DFT results

We ran DFT (LDA) on niobium chromium molybdenum nitride (NbCrMo4N6) (space group No. 156) and found that its theoretical energy band gap is 0.0 eV.
We ran B3LYP on PbSnO3 (space group P4mm) and found that its theoretical energy band gap is 3.0 eV. As measured, PbSnO3 (Fd-3m) has a band gap of 2.8 eV (powder, UV-vis diffuse reflectance).